When aluminium nitride [P6$_3$/mmc] is calculated with PET-OMat-S+D3(BJ) (machine-learned potential), the VRH shear modulus G is 190.0 GPa, the VRH Young's modulus is 455.4 GPa, the energy relative to the rock-salt phase is 163.5 meV per atom, the Poisson's ratio (Hill) is 0.198, the longitudinal sound velocity v$_l$ (polycrystalline) is 11.15 km/s and the transverse elastic wave velocity in the polycrystal is 6.842 km/s. Experiment gives AlN (P63mc) a shear modulus of 130 GPa, a Poisson's ratio of 0.24 (ceramic, substrate material), a longitudinal speed of sound of 11.27 km/s and a transverse speed of sound of 6.27 km/s (ceramic, hot pressed, 1% porosity). Experiment gives AlN (phase not stated) a Young's modulus of 310 GPa (ceramic, liquid-phase sintered).

When MgCd$_3$S$_4$ [R3m] is calculated with PBE, the calculated minimum vertical band gap is 1.618 eV.

When B$_2$PN [P-4m2] (with the lattice vectors of B$_2$AsN) is calculated with HSE03, the calculated minimum vertical band gap is 1.252 eV.

We ran HSE06@PBE on lanthanum yttriate [C2/m] and found that its calculated band gap is 5.8 eV.

When Cd$_2$ZnTe$_3$ [Imm2] (under uniaxial strain of +0.75% in the [001] direction) is calculated with PBEsol, the average volume per atom is 32 Å³/atom.

We ran PBE on Sr$_6$SiGeO$_2$ [Pmma] (under biaxial strain of +2.4% in the (001) plane, other dimensions fixed) and found that its average nearest-neighbor distance is 2.727 Å, its minimum distance from Ge to its nearest neighbors is 3.190 Å and its first-shell Ge bond distance (max.) is 3.357 Å.

We ran SevenNet-l3i5 (machine-learned potential) on LaTiTaO$_6$ [P312] and found that its formation energy per atom is -3.2 eV/atom.

When Ge2ZrSnO6 [R3m] (-1% biaxial strain in the (10-10) plane) is calculated with LDA, the E$_{strain}$ is 1.628 meV per atom and the direction-averaged in-plane stress σ$_{ip}$ (positive for tension) is -1.718 GPa.

We ran PBEsol on B2 MgAg [Pm-3m] and found that its B$_0$ is 73 GPa. When it is measured, the bulk modulus is 64.8 GPa (beta', single crystal, 350 K, from single-crystal elastic constants).

We ran PBEsol on δ′-Ti2N [I41/amd] and found that its average volume per atom is 12 Å³/atom. Experimentally, it has a volume of 12.58 Å³/atom (diffraction).

When Ti$_3$TaAl$_8$ [Imm2] (+2% (010) biaxial strain) is calculated with PBEsol, the first-shell Ta bond distance (max.) is 3.103 Å and the lattice strain perpendicular to the (010) planes is -1.376 %.

We ran HSE06 on Cd$_4$Te$_3$Se [P-43m] (-1% (111) biaxial strain) and found that its calculated band gap is 1.0 eV.